Computed values

HSE06 predicts that Zr5Si3N (#162) has an average DOS within approximately ±0.4 eV of the Fermi level of 0.328 states/eV per atom.
r2SCAN predicts that a neutral Cr-on-Mo antisite in Hf2Mo3Cr (R-3m) (24-atom cell) has an average DOS within approximately ±0.4 eV of the Fermi level of 0.600 states/eV per atom.
LDA (VWN) predicts that Fe3Ge (#225) has an average DOS within approximately ±0.4 eV of the Fermi level of 0.980 states/eV per atom, a degree of spin polarisation around EF of 4.37 % and a largest local magnetic moment (spin contribution) of 2.506 μB. When Fe3Ge (Pm-3m) is measured, the ordered moment is 2.2 μB (for Fe, magnetization and Mossbauer spectroscopy).
PBEsol predicts that a vanadium-for-niobium substitution in InNb2 (#139) (on 1 of 18 sublattice sites) has an average DOS within approximately ±0.4 eV of the Fermi level of 0.904 states/eV per atom.